rVV10 gives C10H8Cl2CuI2N2 (P-1) (remark: doubtful: the result may have an error that comes from the set-up or the analysis) an electron effective mass of 4.58 mₑ. r²SCAN gives Ni7Ta (P-6m2) (remark: without LO-TO splitting) a highest Γ-point phonon frequency of 292 1/cm. GGA-PBEsol gives Mo5Ti3 (P4/mmm) a formation enthalpy of -0.14 eV/atom. r²SCAN gives M-Nb2O5 (+1% [110] uniaxial strain) an electron effective mass of 0.55 mₑ. Measurements on Nb2O5 (α) find an electron mass of 4 m_e (oxygen-deficient, n-type, Seebeck effect). GGA-PBEsol predicts that NbSn3S5Se3 (Cm) (at 2 GPa) has a mean atomic volume of 22.8 Å^3/atom. GGA-PBEsol predicts that Co2Pt3Mo (P-6m2) has a net spin moment of 0.71 μB/atom. r²SCAN predicts that AuYOS (Cmme) has a mean atomic volume of 17.6 Å^3/atom. BEEF-vdW predicts that HgNa2Br4 (Cmmm) (remark: doubtful) has a hole eff. mass (directional harmonic avg.) of 1.926 mₑ. MACE-MPA-0 (machine-learned potential) predicts that Ga4Ca2Na (Immm) ((100) plane strained biaxially by -1.5%) (remark: doubtful: it relaxed to a cell whose proportions differ from the given one's by over 8%) has an E_strain of 1.969 meV atom⁻¹ and an avg. in-plane stress (+ = tension) of -0.854 GPa. HLE16 predicts that NiWO4 (P2/c) (spins up-down-up-down) has a largest on-site spin moment of 1.499 Bohr magnetons. Experiment gives NiWO4 (P2/c) an ordered moment of 2.25 μB (single crystal, for Ni, single-crystal neutron diffraction). rMS-RPBEl gives Ba2PdTe (R-3m) a hole eff. mass (directional harmonic avg.) of 0.275 mₑ. SOGGA11 gives Pd2Fe7 (P-3m1) a mean atomic volume of 13.4 Å^3/atom.